DFT results

compound & space group & system & theory & calculated band gap [eV] & experiment \\
\hline
Sr$_{3}$SnSeS$_{3}$ & Pm$\bar{3}$m & - & hybrid DFT (HSE06) & 1.04 & - \\
CdS & R-3 & - & hybrid DFT (HSE06) & 2.30 & CdS (P63mc): band gap = 2.4 eV (295 K) \\
TlTaO$_{3}$ & Fd$\bar{3}$m & - & hybrid DFT (HSE06) & 1.02 & - \\
Bi$_{12}$SnO$_{20}$ & I23 & - & G0W0 with spin-orbit coupling & 3.45 & band gap = 2.86 eV (powder, 295 K, diffuse reflectance) \\
Pb$_{2}$TiOF$_{6}$ & C2/m & - & hybrid DFT (HSE06) & 4.36 & - \\
CsSe$_{3}$S$_{3}$ & P1 & - & r²SCAN+rVV10 & 1.36 & - \\
Li4Be3V3O12Cl & P-43n & - & r²SCANh & 5.07 & - \\
RbKHfO$_{2}$(O$_{2}$) & P$\bar{1}$ & no spin & DFT (r2SCAN) & 3.90 & - \\